Zr2Ta3Os3Ir2 (Immm) | DFT (PBE) | bulk modulus B0 230 GPa
CeCo₄Cu₃O₁₂ (Im3̄) | r2SCAN+U | bulk modulus B0 225 GPa
KLiNb2O6 (P-3) | r2SCAN+rVV10 | bulk modulus B0 58 GPa
As₂Ru₂Sr (I4/mmm) | r2SCAN meta-GGA | bulk modulus B0 84 GPa
CaO₆SbV (P3) | r2SCAN meta-GGA | bulk modulus B0 111 GPa
NaTh7 (Fm-3m) | r2SCAN+rVV10 | bulk modulus B0 53 GPa
F₆LiTa (R3̄) | r2SCAN+rVV10 | bulk modulus B0 22 GPa
marcasite-type MnSb₂ | r2SCAN meta-GGA | bulk modulus B0 54 GPa
AuCl₃Co (R3̄c) | r2SCAN meta-GGA | bulk modulus B0 58 GPa
CTa (P6₃/mmc) | r2SCAN meta-GGA | bulk modulus B0 336 GPa [experiment: CTa (Fm-3m): bulk modulus = 344 GPa (room-temperature experiment of Brown et al. 1966)]
Ga₂Ni₃Ta (P3̄m1) | r2SCAN meta-GGA | bulk modulus B0 194 GPa
Ga₂MoOs₄Ta (P4/mmm) | DFT (PBE) | bulk modulus B0 270 GPa